Calculated properties

[PBEsol] Sn2Ag4Se5 (R-3m): average volume per atom = 24.3 Å³ per atom
[PBEsol] ZrGeO4 (zirconium germanate) (I4_1/amd): average volume per atom = 11.7 Å³ per atom; vs lab value: ZrGeO4 (I41/a): volume = 10.41 Å³/atom (diffraction)
[r2SCAN] InPtTa (F-43m): average volume per atom = 20.1 Å³ per atom
[PET-OMat-S (machine-learned potential)] Hg6Cd4Se4TeS5 (Pm): average volume per atom = 29.1 Å³ per atom
[MACE-MPA-0 (machine-learned potential)] CoErC (P4_2/mmc): average volume per atom = 14.7 Å³ per atom
[r2SCAN] Al2InAs3 (Cc): average volume per atom = 24.5 Å³ per atom
[r2SCAN] InCs2Br5 (I4mm): average volume per atom = 42.1 Å³ per atom
[rev-vdW-DF2] rock-salt strontium sulfide: average volume per atom = 27.6 Å³ per atom; vs lab value: volume = 27.26 Å³/atom (diffraction)
[r2SCAN+rVV10] Zn4AgPd5 (P4/mmm): average volume per atom = 14.1 Å³ per atom
[PBEsol] Zn2Pt3Ti2 (R-3m): average volume per atom = 15.8 Å³ per atom
[r2SCAN] Co2IrCu3Al3 (Fmm2): average volume per atom = 12.1 Å³ per atom
[HSE06] GaPd2 (P-1): average volume per atom = 14.8 Å³ per atom; vs lab value: GaPd2 (Pnma): volume = 14.43 Å³/atom (295 K, diffraction)
[PET-MAD-S 1.6 (machine-learned potential)] NbTaLiNaTe4 (C2/m): average volume per atom = 24.1 Å³ per atom
[HSE06] LiCdHgGaTe4 (I-4): average volume per atom = 32.7 Å³ per atom
[PBEsol] Ru6Pd (C2/m): average volume per atom = 13.5 Å³ per atom
[r2SCAN] Hf3Sb (I-4): average volume per atom = 22.2 Å³ per atom